DFT results

We ran PBEsol on chromium niobate in Cmmm, #65 and found that its magnetic moment per atom is 0.50 μB per atom.
We ran PBEsol on PbHfO3 in P4mm (+1.6% uniaxial strain along [001]) and found that its volume is 14.1 A^3/atom. In experiments on unstrained PbHfO3 (Pbam), the volume is 14.10 Å³/atom (100 K, diffraction).
When Cd3HgSe2Te2 in Pmm2, #25 (-3% (001) biaxial strain, out-of-plane dimension fixed) is calculated with LDA (remark: doubtful: the gap is so narrow that the bands may be crossed or inverted), the calculated lowest direct band-gap energy E_dir is 0.060 eV.
We ran r2SCAN on WCoCuAl in P4mm (+1% uniaxial strain along [100]) and found that its calculated band gap is 0.00 eV.